compound & space group & theory & remark & result & observed \\
\hline
triclinic VLaN$_{3}$ & P1 & DFT (r2SCAN) & - & 24 component of the elastic stiffness tensor in Voigt notation 42.8 GPa; 25 component of the elastic stiffness tensor in Voigt notation 4.4 GPa; 26 component of the elastic stiffness tensor in Voigt notation 18.4 GPa; 34 component of the elastic stiffness tensor in Voigt notation 32.3 GPa; 35 component of the elastic stiffness tensor in Voigt notation 35.4 GPa; 36 component of the elastic stiffness tensor in Voigt notation -8.8 GPa & - \\
tetragonal Rh$_{5}$NbMg$_{4}$ & P4/mmm & DFT (r2SCAN) & - & plasma frequency 3.87 eV; root-mean-square Fermi velocity 4.48 ×10⁵ m/s; ρ$_{0}$ × λ 16.1 ×10⁻¹⁶ Ω m²; minimum plasma energy ħω_p 3.14 eV; plasma frequency along the direction where it is highest 4.18 eV; resistivity–mean free path product along the best axis 14.0 ×10⁻¹⁶ Ω m² & - \\
Er2H2I3Cl & P3m1 & r2SCAN+rVV10 & - & valence-band hole effective mass within the ab plane 1.0 m_e; hole effective mass along [001] 3.1 m_e & - \\
rhombohedral ThTm$_{3}$Rb$_{3}$Te$_{8}$ & R$\bar{3}$m & r2SCAN+rVV10 & - & V/N 38.3 Å³ per atom & - \\
orthorhombic Co$_{4}$SrBa$_{3}$O$_{12}$ & Pmm2 & r2SCAN+U & - & energy above the ground-state hull 11 meV atom⁻¹; crystal density 5.95 g/cm3 & - \\
TiV3Mo4 & P4/mmm & DFT (r2SCAN) & - & formation energy -0.09 eV/atom & - \\
rhombohedral Bi$_{2}$Ga$_{2}$Ca & R$\bar{3}$m & r2SCAN+rVV10 & - & bulk modulus 43 GPa & - \\
trigonal CrInBaF$_{6}$ & P3m1 & hybrid DFT (HSE06) & - & size of the largest magnetic moment inside any chromium atomic sphere 2.42 μB & - \\
rhombohedral InV$_{2}$C & R$\bar{3}$m & DFT (r2SCAN) & - & V 3d orbital occupancy per atom 3.9; normalized first moment of the occupied V 3d projected density of states about E$_{F}$ -2.53 eV; In 5s orbital occupancy per atom 1.1; normalized first moment of the occupied In 5s projected density of states about E$_{F}$ -6.22 eV; In 5p orbital occupancy per atom 2.3; normalized first moment of the occupied In 5p projected density of states about E$_{F}$ -3.73 eV & - \\
monoclinic In$_{2}$S$_{5}$ & Cc & r2SCAN+rVV10 & - & ratio of bulk to shear moduli (K/G) 2.21; longitudinal wave speed c$_{L}$ 3.54 km/s; transverse speed of sound 1.88 km/s; mean sound speed 2.10 km/s; Debye temperature 218 K; minimum lattice thermal conductivity 0.49 W/(m·K) & - \\
SrCa2CoF8 & P2/m & r2SCAN+U & - & avg. Bader charge (Sr) 1.71 e; avg. Bader charge (Ca) 1.69 e; avg. Bader charge (Co) 1.57 e; avg. Bader charge (F) -0.83 e & - \\
orthorhombic ThBrF$_{3}$ & Pnma & DFT (r2SCAN) & - & energy above the ground-state hull 0.0 meV atom⁻¹; cohesive energy of the solid 5.81 eV/atom; crystal density 7.02 g/cm3; heat of formation with spin-orbit effects included -3.828 eV/atom & - \\
tetragonal ordered Ag$_{3}$In$_{0.25}$Al$_{0.75}$ & P4/mmm & DFT (r2SCAN) & - & plasma frequency 7.80 eV; root-mean-square Fermi velocity 12.0 ×10⁵ m/s; ρ$_{0}$ × λ 10.1 ×10⁻¹⁶ Ω m²; minimum plasma energy ħω_p 7.71 eV; plasma frequency along the direction where it is highest 7.85 eV; resistivity–mean free path product along the best axis 9.91 ×10⁻¹⁶ Ω m² & - \\
orthorhombic Al$_{3}$ZnSc$_{2}$ & Pmm2 & DFT (r2SCAN) & - & dip position in the reflection spectrum 460 nm; reflectivity at the bottom of the spectral dip 45 % & - \\
tetragonal Cr$_{2}$W$_{3}$ & P4/mmm & DFT (r2SCAN) & - & imaginary part of the dielectric constant due to interband transitions at 0.5 eV 37; imaginary part of the dielectric constant due to interband transitions at 0.75 eV 51; imaginary part of the dielectric constant due to interband transitions at 1 eV 72; imaginary part of the dielectric constant due to interband transitions at 1.25 eV 47; imaginary part of the dielectric constant due to interband transitions at 1.5 eV 33; imaginary part of the dielectric constant due to interband transitions at 2 eV 27 & - \\
tetragonal AuPd$_{5}$Mg$_{2}$ & I4/mmm & DFT (r2SCAN) & - & imaginary part of the dielectric constant due to interband transitions at 3 eV 9.6; imaginary part of the dielectric constant due to interband transitions at 5 eV 4.8 & - \\
orthorhombic AlLiNa$_{2}$P$_{2}$ & Cmce & DFT (r2SCAN) & - & 11 component of the elastic stiffness tensor in Voigt notation 86.1 GPa; 12 component of the elastic stiffness tensor in Voigt notation 22.3 GPa; 13 component of the elastic stiffness tensor in Voigt notation 27.6 GPa; 22 component of the elastic stiffness tensor in Voigt notation 79.7 GPa; 23 component of the elastic stiffness tensor in Voigt notation 23.0 GPa; 33 component of the elastic stiffness tensor in Voigt notation 81.6 GPa & - \\
hexagonal MoW$_{2}$Se$_{2}$S$_{4}$ & P$\bar{6}$m2 & r2SCAN+rVV10 & - & N$_{v}$ at 300 K 1.8e+19 cm⁻³; E(VB) − E(VB−1) 0.05 eV & - \\
Zr3Fe2Ir & P4/mmm & DFT (r2SCAN) & - & 4d-projected local density of states at the Fermi level per eV per zirconium atom 0.39; 3d-projected local density of states at the Fermi level per eV per iron atom 0.72; 5d-projected local density of states at the Fermi level per eV per iridium atom 0.45 & - \\
monoclinic Pd$_{2}$YLa & P2$_{1}$/m & DFT (r2SCAN) & - & ρλ along the worst axis 24.3 ×10⁻¹⁶ Ω m² & - \\
monoclinic BiSb$_{7}$ & Pm & r2SCAN+rVV10 & metallic, and in good metals electrons carry most of the heat & ratio of bulk to shear moduli (K/G) 1.55; longitudinal wave speed c$_{L}$ 3.20 km/s; transverse speed of sound 1.88 km/s; mean sound speed 2.09 km/s; Debye temperature 197 K; minimum lattice thermal conductivity 0.39 W/(m·K) & - \\
monoclinic La$_{6}$TeSe$_{2}$S$_{3}$ & C2/m & r2SCAN+rVV10 & - & real part of the dielectric constant at a wavelength of 633 nm -2.2; ε$_{2}$ at 633 nm 2.5 & - \\
rhombohedral Zn$_{17}$MgSr & R3m & DFT (r2SCAN) & - & plasma frequency 4.89 eV; root-mean-square Fermi velocity 7.06 ×10⁵ m/s; ρ$_{0}$ × λ 15.5 ×10⁻¹⁶ Ω m²; minimum plasma energy ħω_p 4.73 eV; plasma frequency along the direction where it is highest 4.96 eV; resistivity–mean free path product along the best axis 15.3 ×10⁻¹⁶ Ω m² & - \\
Mg2NiRuAs2 & Ibam & DFT (r2SCAN) & - & avg. Bader charge (Mg) 1.61 e; avg. Bader charge (Ni) -0.23 e; avg. Bader charge (Ru) -0.68 e; avg. Bader charge (As) -1.16 e & - \\
rhombohedral Al$_{3}$Cu$_{2}$ & R$\bar{3}$m & DFT (r2SCAN) & - & imaginary part of the dielectric constant due to interband transitions at 0.5 eV 128; imaginary part of the dielectric constant due to interband transitions at 0.75 eV 85; imaginary part of the dielectric constant due to interband transitions at 1 eV 77; imaginary part of the dielectric constant due to interband transitions at 1.25 eV 45; imaginary part of the dielectric constant due to interband transitions at 1.5 eV 33; imaginary part of the dielectric constant due to interband transitions at 2 eV 26 & - \\
orthorhombic UNiCsTe$_{3}$ & Cmcm & r2SCAN+rVV10 & - & maximum spin moment within an atomic sphere 2.19 μB; E(best non-AM order) − E(best AM order) -35 meV per magnetic atom & - \\
tetragonal AuZnTe$_{2}$ & I$\bar{4}$2d & r2SCAN+rVV10 & - & real part of the dielectric constant at a wavelength of 633 nm 1.0; ε$_{2}$ at 633 nm 1.3 & - \\
tetragonal CuBaF$_{4}$ & I4/mcm & DFT (r2SCAN) & - & V/N 16.4 Å³ per atom & CuBaF4 (Cmc21): volume = 14.46 Å³/atom (diffraction) \\
monoclinic TiCr$_{2}$CsO$_{8}$ & C2/m & r2SCAN+U & - & Cs 5p orbital occupancy per atom 6.0; normalized first moment of the occupied Cs 5p projected density of states about E$_{F}$ -7.86 eV; Cr 3d orbital occupancy per atom 3.9; normalized first moment of the occupied Cr 3d projected density of states about E$_{F}$ -5.73 eV; Ti 3d orbital occupancy per atom 1.9; normalized first moment of the occupied Ti 3d projected density of states about E$_{F}$ -5.16 eV & - \\
orthorhombic Ga$_{3}$NiCa$_{4}$ & Pmm2 & DFT (r2SCAN) & - & bare intraband plasma frequency ħω_p 3.38 eV; lowest of the three principal unscreened plasma energies 1.65 eV; first (lowest) plasmon energy 11.87 eV; plasmonic figure of merit −ε′/ε″ at 633 nm 0.49; fraction of incident sunlight absorbed by an opaque specimen 40 %; light transmittance τ$_{v}$ of a 10 nm layer 39 % & - \\
tetragonal ZrCu$_{2}$Sb$_{2}$O$_{4}$Se$_{2}$ & I4/mmm & DFT (r2SCAN) & - & formation energy -1.44 eV/atom & - \\
trigonal CaSnO$_{2}$H$_{2}$Br$_{2}$ & P3m1 & DFT (r2SCAN) & - & in-plane electron effective mass m*$_{ab}$ 0.47 m_e; electron effective mass along c 0.54 m_e & - \\